Simulation summary

When Mg$_6$PdPt$_5$ [No. 65] is calculated with r²SCAN, the field gradient Vzz (Pd) is 7.07 ×10²¹ V/m², the field gradient's asymmetry (Pd) is 0.03, the quadrupole coupling size (Pd) is 113 MHz and the highest NQR line (Pd) is 33.9 MHz.

We ran r²SCAN on Sr$_2$NiAsN [No. 123] and found that its quadrupole coupling size (Ni) is 9.38 MHz, its highest NQR line (Ni) is 4.69 MHz, its field gradient Vzz (As) is 22.9 ×10²¹ V/m², its field gradient's asymmetry (As) is 0.00, its quadrupole coupling size (As) is 172 MHz and its highest NQR line (As) is 86.0 MHz.

When SrIr$_2$GaSi [No. 129] is calculated with r²SCAN, the bulk modulus is 146 GPa.

When Y$_2$TaIr$_4$Ge$_3$ [No. 115] is calculated with r²SCAN, the reflectance (450 nm) is 44 %, the reflectance (550 nm) is 42 %, the reflectance (633 nm) is 43 % and the reflectance (650 nm) is 44 %.

We ran r²SCAN on Mn$_4$FeCo$_{10}$Ge$_5$ [No. 166] and found that its electrons per atom (filled shells, Mn 3d) is 5.8, its band centre from the Fermi level (filled shells, Mn 3d) is -2.45 eV, its electrons per atom (filled shells, Fe 3d) is 6.6, its band centre from the Fermi level (filled shells, Fe 3d) is -3.47 eV, its electrons per atom (filled shells, Co 3d) is 8.0 and its band centre from the Fermi level (filled shells, Co 3d) is -2.09 eV.

When CoSb$_2$S$_2$O$_4$F$_{12}$ [No. 2] is calculated with r2SCAN+U+rVV10, the bulk over shear modulus is 2.34, the longitudinal sound speed is 2.80 km/s, the transverse sound speed is 1.46 km/s, the mean sound speed is 1.63 km/s, the Debye temperature is 199 K and the minimum lattice thermal conductivity is 0.53 W/(m K).

We ran r2SCAN + spin-orbit coupling on YH3 [P-3c1] and found that its valence spin splitting is 0.00 meV, its valence spin splitting coefficient α is 0.00 eV Å, its conduction spin splitting is 0.00 meV and its conduction spin splitting coefficient α is 0.00 eV Å.

We ran r²SCAN on Ba4Ni3C5 [C2/m] and found that its bulk modulus is 59 GPa.

We ran r²SCAN on AcRhH$_6$ [No. 166] and found that its distance to the next valence band is 0.00 eV.

We ran r²SCAN on Ag$_5$Al [No. 10] and found that its energy of formation is -0.02 eV/atom.

We ran r²SCAN on IrSi$_3$P$_3$ [No. 1] and found that its calculated least direct gap with spin-orbit coupling is 1.69 eV. In experiments on IrSi3P3 (Cm), the smallest direct gap is 1.8 eV (powder, diffuse reflectance).

We ran r2SCAN+rVV10 on Cs$_5$S$_2$F [No. 15] and found that its electron mass (at 9° from c) is 0.31 m_e, its electron mass (along b) is 0.40 m_e and its electron mass (at 9° from the normal to the bc plane) is 0.42 m_e.